Calculated properties

Q: What does PW91 give for L21 Ni2MnSn?
A: The D(E) averaged from about 0.2 eV below to about 0.2 eV above EF is 0.652 states/eV per atom, the mean Fermi speed is 4.458 10⁵ m/s, the spin polarization near EF is -28.90 % and the maximum atom-resolved spin moment is 3.389 μ_B.

Task: estimate the PBEsol result for ordered Ga1.5Al0.5O3 (R32) (ordered R32 structure with 50% unlike-atom pairs).
Answer: cell volume per atom 9 Å^3/atom

Q: What does PBE give for ordered CdW0.5Mo0.5O4 (P2) (-1.2% uniaxial strain parallel to [001])?
A: The cell volume per atom is 13 Å^3/atom.

In the lab, unstrained MgSiP2 (I-42d) shows a volume of 20.65 Å³/atom (diffraction).
Q: What does PBEsol give for chalcopyrite MgSiP2 (I-42d) (-1.6% uniaxial strain parallel to [001])?
A: The cell volume per atom is 21 Å^3/atom.

Q: What does HSE06 give for Si2GeSn (R3m) (+0.8% uniaxial strain along [1-100])?
A: The calculated bandgap is 0.4 eV.

Task: estimate the mBJ result for YSc2InN4 (I-4m2).
Answer: calculated direct gap Eg,dir 1.752 eV

Experiment gives unstrained SiO2 (α-quartz, P3121) an electronic permittivity of 2.4.
Q: What does PBEsol give for quartz (SiO2) (P3221) ((0001)-plane biaxial strain: -4.5%)?
A: The wavenumber of the lowest-lying optical phonon at the Brillouin zone centre (negative if imaginary) is 139.3 cm^-1 and the average electronic part of the relative permittivity is 2.606.

Task: estimate the SevenNet-l3i5 (machine-learned potential) result for Hf3V3Al6C10 (P-3m1).
Answer: K0 199 GPa

Q: What does LAK give for ordered Sn0.0625Si0.4375Ge0.5 (P-4m2)?
A: The cell volume per atom is 23 Å^3/atom.

Task: estimate the rev-vdW-DF2 result for MnNbI6 (P-31m).
Answer: density 5.392 g/cm³, ⟨dNN⟩ 2.804 Å, a 7.076 Å, unit-cell edge length c 6.458 Å and ⟨d⟩ from the I site to its 2 NNs 2.815 Å

Task: estimate the Buckingham (force field) result for TiO2 (Fd-3m) (+2.4% biaxial strain in the (001) plane).
Answer: strain-induced change in total energy 2.543 meV per atom and direction-averaged in-plane stress σip (positive for tension) 0.675 GPa

Experiment gives unstrained AlSb (F-43m) a band gap of 1.6 eV.
Q: What does WC give for AlSb ((110)-plane biaxial strain: -1.5%)?
A: The calculated bandgap is 1.0 eV.